Computed values

As measured, C13H12N2O2 (P-1) has a = 6.737, b = 9.515, c = 10.495 Å (single crystal, 298 K, single-crystal X-ray diffraction, on the paper's own axes). rVV10 predicts that C13H12N2O2 in P-1, triclinic (at 3 GPa) has a lattice parameter a of 6.029 angstrom, a length of lattice vector b of 8.068 angstrom, a cell parameter along the c axis of 10.62 angstrom, a ρ of 1.659 g/cm3, an average nearest-neighbour interatomic distance of 1.156 angstrom and a minimum first-shell coordination distance d_min of H of 1.085 angstrom.

Measurements on unstrained SnS2 (CdI2 type, P-3m1) find a smallest direct gap of 2.88 eV (single crystal, forbidden direct transitions, optical absorption). HSE06+D3 gives SnS2 in R-3m, rhombohedral (-2.4% uniaxial deformation along [1-100]) a calculated lowest direct band-gap energy E_dir of 2.287 eV, an elastic strain energy of 5.289 meV per atom and a longitudinal stress in uniaxial tension (+) or compression (−) of -2.969 GPa.

MGGAC predicts that HgAg2SiS4 in Pmn21, orthorhombic (biaxially strained by -4.5% in the (001) plane) has a strong optical absorption onset E_onset at 10 μm⁻¹ of 2.939 eV, a power reflection coefficient at 589 nm of 21.14 %, a n(589 nm) of 2.700, an extinction coefficient k at 589 nm of 0.080, a n(193 nm) of 2.223 and an extinction coefficient k at 193 nm of 1.510.

TPSSh gives HgAu2SiSeTe3 in P1, triclinic (remark: doubtful) a calculated lowest direct band-gap energy E_dir of 0.684 eV.

rev-vdW-DF2 gives Sc2S3 in R-3m, rhombohedral a strong optical absorption onset E_onset at 10 μm⁻¹ of 2.268 eV, a power reflection coefficient at 589 nm of 33.52 %, a n(589 nm) of 3.746, an extinction coefficient k at 589 nm of 0.124, a n(193 nm) of 1.578 and an extinction coefficient k at 193 nm of 1.507.

DFT (PBEsol) predicts that Ni8Pt2Co in C2/m, monoclinic has a density of states N(E) averaged over approximately EF ± 0.4 eV of 1.380 states/eV per atom, a spin polarization near the Fermi level of -57.51 % and a maximum atom-resolved spin moment of 1.884 μB.

DFT (PBEsol) gives Zr2SiGeO8 in I-4m2, tetragonal a strong optical absorption onset E_onset at 10 μm⁻¹ of 5.033 eV, a power reflection coefficient at 589 nm of 13.41 %, a n(589 nm) of 2.155, an extinction coefficient k at 589 nm of 0.000, a n(193 nm) of 2.437 and an extinction coefficient k at 193 nm of 1.066.

MACE-MPA-0 (machine-learned potential) gives Au3AgPt2Cr2 in Fmmm, orthorhombic (remark: without LO-TO splitting) a top zone-centre optical mode of 209 cm-1.

vdW-DF-cx gives HfBa2OS3 in Immm, orthorhombic ((001)-plane biaxial strain: +1%, cell clamped out of plane) an elastic strain energy of 3.198 meV per atom and an average in-plane normal stress (+ tensile, − compressive) of 2.082 GPa.

DFT (r2SCAN) predicts that CsBiTe2 in R3m has a lowest ω_opt(Γ) (< 0 if imaginary) of 41.81 cm-1.

DFT (PBEsol) gives Ni3PdRu2GeSi2 in Ama2, orthorhombic a density of states N(E) averaged over approximately EF ± 0.4 eV of 0.609 states/eV per atom.

MS1 gives Ca5B3O9F in Cm, monoclinic (under +6.75% shear between [100] and [010]) a median photon energy hν for optical transitions of 11.14 eV.

hybrid DFT (HSE06) gives CdSr5 in P4/mmm, tetragonal a formation energy of -0.09 eV per atom.

EAM (force field) predicts that Co7W in Fm-3m, cubic has an average volume per atom of 11.9 Å^3/atom.

r2SCAN+D3(BJ) predicts that C14H24Ge2 in C2/m, monoclinic (remark: doubtful) has a directionally averaged hole effective mass (harmonic mean) of 2.666 m₀.

MACE-MPA-0 (machine-learned potential) gives PdNi3B2 in Fmm2 an average volume per atom of 9.7 Å^3/atom.

DFT (PBEsol) predicts that AgTeS2 in Pmn21, orthorhombic (biaxially strained by +1% in the (010) plane) has an average volume per atom of 23.4 Å^3/atom.

DFT (r2SCAN) gives Zn3Hg3CdSe7 in R3m, rhombohedral a formation energy of -0.54 eV per atom.

vdW-DF2 gives Cu2Y2Cd in P4/mbm, tetragonal (cell parameters taken from MgY2Cu2) a density of states N(E) averaged over approximately EF ± 0.2 eV of 0.990 states/eV per atom.

PET-MAD-S 1.6 (machine-learned potential) gives Zn7SnS7Se in P3m1, trigonal a formation energy of -0.89 eV per atom.

DFT (r2SCAN) gives Hf3ZrC2S2 in P-3m1 a ρ of 9.920 g/cm3, an average nearest-neighbour interatomic distance of 2.380 angstrom, a lattice parameter a of 3.386 angstrom and a cell parameter along the c axis of 24.10 angstrom.

DFT (PBEsol) predicts that InAl3As2Bi2 in P3m1, trigonal (cell parameters taken from InAl3As2Sb2) has a density of states N(E) averaged over approximately EF ± 0.2 eV of 0.153 states/eV per atom.

AM05 predicts that CoBaC2O6 in R-3m, rhombohedral (nonmagnetic calculation) (remark: doubtful: it includes the strain energy of another functional's geometry) has an energy relative to the ferromagnetically initialized state of 695.1 meV per Co atom.

PET-OMat-S (machine-learned potential) gives FeMnPtAu5 in Pmm2 an average volume per atom of 16.6 Å^3/atom.

DFT (PBEsol) gives Mo2V3 in R-3m, rhombohedral (-3% uniaxial deformation along [11-20]) an average volume per atom of 13.7 Å^3/atom.

DFT (r2SCAN) predicts that Ti2CoAl in I4/mmm has a net magnetization of 0.10 μ_B/atom.

DFT (r2SCAN) gives Mn4FeRu3Ni4Al4 in P-43m (on the lattice of Mn4FeRu3Ni4Ga4) a net magnetization of 1.02 μ_B/atom.

r2SCAN+D3(BJ) predicts that Sn2VS6 in C2/m, monoclinic has a net magnetization of 0.11 μ_B/atom.

DFT (r2SCAN) gives NbTi3C2N2 in R-3m, rhombohedral (at 9 GPa) a density of states N(E) averaged over approximately EF ± 0.2 eV of 0.351 states/eV per atom.

DFT (PBEsol) predicts that Co4IrZr in F-43m, cubic (+0.5% uniaxial deformation along [001]) has an average volume per atom of 12.5 Å^3/atom.

hybrid DFT (HSE06) predicts that VSe in P63/mmc, hexagonal (+2.4% uniaxial deformation along [1-100]) (remark: not the ground state; doubtful) has a calculated bandgap of 1.11 eV.

DFT (r2SCAN) gives Cd4MgS3Se2 in R3m, rhombohedral a formation energy of -0.95 eV per atom.